According to r²SCAN+rVV10+SOC, IrTaZr2 (P4_2/mmc) (in the unit cell of Ti2TaIr) has an electronic DOS in a window of about ±0.2 eV centered on the Fermi energy of 0.722 states/eV per atom.
According to r²SCAN, Li2PbGeS4 (I-42m) has an atomic volume of 20.9 Å3/atom.
According to GGA-PBEsol, ZrCuGe (I4/mmm) has a resistivity ρ at 300 K of 13.2 micro-ohm cm.
At the r²SCAN level, VP (P-6m2) shows a C44 of 188.8 GPa, a highest Γ-point phonon frequency of the simulation cell of 406.8 1/cm, a Poisson's ratio (Voigt–Reuss–Hill average) of 0.238, a polycrystalline longitudinal sound velocity of 8.051 km s⁻¹, an aggregate shear-wave velocity VS of 4.719 km s⁻¹ and an elastic-constant Debye temperature TD of 658.2 K.
At the DFT-LDA level, Y3Ba (P4/mmm) shows a computed band-gap energy of 0.00 eV.
According to HSE, ordered Mg0.5Cd0.5Te (Pm) has a computed band-gap energy of 2.04 eV.
At the GGA-PBEsol level, ordered AlP0.75As0.25 (Amm2) shows a static k value of 10.8.
According to r²SCAN, Al2Y6C (Fm-3m) (in the unit cell of Y6Al2O) has an electronic DOS in a window of about ±0.2 eV centered on the Fermi energy of 0.631 states/eV per atom.
At the r²SCAN level, B2 MnNi (Pm-3m) (uniaxially strained by +4.5% along [111]) shows a unit-cell edge length a of 2.952 Å, a density of 7.352 g/cm³, a mean distance to the closest neighbouring atom of 2.526 Å, a shortest bond length from Mn to its first coordination sphere of 2.526 Å, a maximum distance from Mn to its first-shell neighbors of 2.645 Å and a mean ε_trans of -0.809 %. Measurements on unstrained MnNi (β, cubic, Pm-3m) find a = 2.97 Å (powder, precipitate isolated from aged Fe-Ni-Mn martensite, X-ray diffraction).
At the GGA-PBEsol level, FrRb2Ag3As2 (R-3m) shows a C33 of 41.95 GPa, a C44 of 13.95 GPa, a Poisson's ratio (Voigt–Reuss–Hill average) of 0.290, a polycrystalline longitudinal sound velocity of 2.562 km s⁻¹, an aggregate shear-wave velocity VS of 1.393 km s⁻¹ and an elastic-constant Debye temperature TD of 149.1 K.
At the r²SCAN+SOC level, ordered AlP0.75Sb0.25 (R3m) shows a formation energy from the elements of -0.56 eV/atom.
At the HISS level, GeSi3C4 (P-4m2) (-1.5% uniaxial strain along [001]) shows a computed band-gap energy of 2.77 eV.
According to WC, Ca4AsSeSCl (I-4m2) (remark: doubtful) has an electron effective mass of 0.40 mₑ.
According to SevenNet-0 (machine-learned potential), CaGa2SiP2N2 (Fmm2) has an atomic volume of 16.8 Å3/atom.
According to MACE-MPA-0 (machine-learned potential), MgHgTe2 (Amm2) has an isotropic shear modulus μ (Hill approximation) of 9.87 GPa, an isotropic Young's modulus in the Voigt–Reuss–Hill (VRH) scheme of 25.60 GPa, a highest Γ-point phonon frequency of the simulation cell of 236.9 1/cm, a Poisson's ratio (Voigt–Reuss–Hill average) of 0.297, a polycrystalline longitudinal sound velocity of 2.502 km s⁻¹ and an aggregate shear-wave velocity VS of 1.345 km s⁻¹.
At the PBEsol+DMFT level, Lu2Pd2Si (Immm) shows a computed band-gap energy of 0.00 eV.
At the GGA-PBEsol level, HgTe (F-43m) (under biaxial strain of -3% in the (001) plane) shows a strain-induced change in total energy of 8.187 meV atom⁻¹ and a mean in-plane stress (negative in compression) of -1.245 GPa.
According to r²SCAN, Li2GeS3 (Cc) has an elastic-constant Debye temperature TD of 321.4 K.
According to optB86b-vdW, GaAgSc (Imm2) (remark: doubtful: it includes the strain energy of another functional's geometry) has a formation energy from the elements of -0.47 eV/atom.
At the rVV10 level, VN2F4 (P-1) (remark: doubtful) shows a lattice parameter b of 4.665 Å and a unit cell dimension c of 7.461 Å.
At the HSE level, MoWPbSrO8 (I-4) (remark: without LO-TO splitting) shows a highest-frequency Γ mode without LO–TO splitting of 951 1/cm.
At the r²SCAN level, MnYSi (P4/nmm) shows a unit-cell edge length a of 3.904 Å, a unit cell dimension c of 7.292 Å, a density of 5.138 g/cm³ and a mean distance to the closest neighbouring atom of 2.608 Å. In the lab, MnYSi (P4/nmm) shows a = 3.97, c = 7.15 Å (powder).
At the WC level, L12 CrPt3 (Pm-3m) shows a magnetic moment of 0.67 μB per atom. Measurements on CrPt3 (Pm-3m) find a net moment of 0.63 μB/atom (from the magnetisation, on an annealed alloy).
According to GGA-PBEsol, ZrGe2C3 (Imm2) has an aggregate shear-wave velocity VS of 3.074 km s⁻¹ and an elastic-constant Debye temperature TD of 434.0 K.